crystal	space group	system	method	calculated energy gap [eV]	measured
Ge3ZrO8	P-42m	on the lattice of Hf3ZrO8	M06-SX	1.83	-
Pb₂Ge₃C	P3m1	lattice fixed to that of Sn₂Ge₃C	HSE06 hybrid DFT	0.00	-
Sc-Mn-Al compound ScMnAl	Imma	-	PBEsol+DMFT	0.00	-
MgTaAu6	P4/mmm	-1.2% biaxial strain in the (100) plane	HSE06 hybrid DFT	0.00	-
Zr₄N₂O₅	I4cm	-1% biaxial strain parallel to (110)	DD-r2SCANH	3.95	-
chromium hafnium tantalum carbide Cr₃Hf₂Ta₃C₈	P2/m	+3% strain applied along the [001] axis	HSE06 hybrid DFT	0.00	-
strontium lutetium hafnium oxide SrLu₂HfO₆	R3̄	+2% biaxial strain parallel to (0001)	MS2	3.87	-
AgAuGa2Se4	I-4	+0.75% uniaxial strain along [100]	HSE06 hybrid DFT	0.81	-
Hf₅Se₉Te	P3m1	-	HSE06+D3(BJ)	0.00	-
C₁₂F₈N₄S₂	C2/m	under 1.5 GPa	PBE0	1.50	-
Al2SnTe	I-42d	-	DD-r2SCANH	1.68	-
As4Se2S3	C2/c	-3.6% uniaxial strain along [100]	HSE06+D3(BJ)	1.24	-
HgGeBi₂	I4̄2d	+1.6% strain applied along the [110] axis	HSE06 hybrid DFT	0.00	-
W2VSe4Te2	P3m1	-	rVV10	0.00	-
Pb₄SSe₃	Cmmm	-	HSE06 hybrid DFT	0.77	-
Zr-Ir compound ZrIr	P4/mmm	-	SCAN	0.00	-
BaGa₂B₂S₇	R32	-	HSE06 hybrid DFT	2.89	-
indium aluminum phosphide In₂AlP₃	C2/m	+1.5% biaxial strain parallel to (001)	HSE06 hybrid DFT	0.00	-
hafnium zirconium molybdenum nitride Hf₂ZrMoN₂	Amm2	-	AM05	0.00	-
La2CuO4	Cmce	+2% biaxial strain in the (001) plane, other dimensions held	r2SCAN meta-GGA	0.00	-
hafnium palladium antimonide HfPdSb	P6̄2m	+1% biaxial strain parallel to (0001)	HSE06 hybrid DFT	0.00	-
hafnium nickel silicide HfNi₂Si₂	I4/mmm	-0.75% strain applied along the [100] axis	r2SCAN meta-GGA	0.00	-
scandium telluride ScTe₃	Cmcm	-	r2SCAN+D3(BJ)	0.00	-
Cd4SSe3	P3m1	-	HSE03	1.48	-
carbon tetrafluoride phase II	-	under 6 GPa	CAM-B3LYP	16.05	-
MnPdSeS₃	Cm	-	PBEsol+DMFT	0.00	-
Sc-Au-Ag compound ScAuAg	P4/mmm	-	HSE12s	0.00	-
Mg-Ta-Ag compound MgTaAg₆	P4/mmm	lattice fixed to that of MgTaPd₆	HSE06 hybrid DFT	0.00	-
titanium tungsten aluminum carbide TiWAlC	P3̄m1	lattice fixed to that of TiCrAlC	DFT-LDA	0.00	-
In2SbAs	P-6m2	at 1 GPa	HSE06 hybrid DFT	0.00	InAs0.50Sb0.50 (alloy, zinc blende, F-43m): band gap 0.11 eV (film, 5 K, magneto-infrared transmission)
Ra2LaOsO6	Fm-3m	+3% biaxial strain in the (001) plane	r2SCAN meta-GGA	0.71	-
brookite titanium dioxide	Pbca	applied [010]–[001] shear of +4.5%	GGA-PBEsol	2.43	unstrained TiO2 (brookite, Pbca): band gap 3.2 eV (direct)